{"formula": "FeSeO", "sg": "P2_1/c", "case": "biaxial ε∥ = -1.2%, (100) plane", "xc": "hybrid DFT (HSE06)", "computed smallest direct gap [eV]": 3.015, "elastic strain energy [meV per atom]": 4.115, "average in-plane stress (tensile positive) [GPa]": -4.491}
{"formula": "Ge2CdS2Te", "sg": "P-3m1", "xc": "hybrid DFT (HSE06)", "computed smallest direct gap [eV]": 1.534}
{"formula": "Hg2Mg3SSe4", "sg": "R3m", "xc": "HSEsol", "computed smallest direct gap [eV]": 0.927}
{"formula": "C8H9NSe", "sg": "P-1", "case": "ε_biax = +1.5% in the (001) plane, all other strains zero", "xc": "r2SCAN+D3(BJ)", "computed smallest direct gap [eV]": 2.272}
{"formula": "K4NiPdS4", "sg": "C2/m", "xc": "optB88-vdW", "computed smallest direct gap [eV]": 0.809}
{"formula": "Hf2Ti2SnS10", "sg": "C2/m", "case": "biaxial ε∥ = +1.6%, (100) plane", "xc": "r2SCAN+D3(BJ)", "computed smallest direct gap [eV]": 0.931}
{"formula": "Ag2GeS3", "sg": "Cmc2_1", "case": "biaxial ε∥ = +1.6%, (100) plane", "xc": "evGW0@r2SCAN", "computed smallest direct gap [eV]": 1.859, "lab value": "unstrained Ag2GeS3 (Cmc21): smallest direct gap = 2.13 eV (powder, UV-vis diffuse reflectance)"}
{"formula": "Al5Sb3Se3", "sg": "Pmm2", "case": "+2.4% uniaxial strain along [010]", "xc": "RS-DDH", "computed smallest direct gap [eV]": 1.491}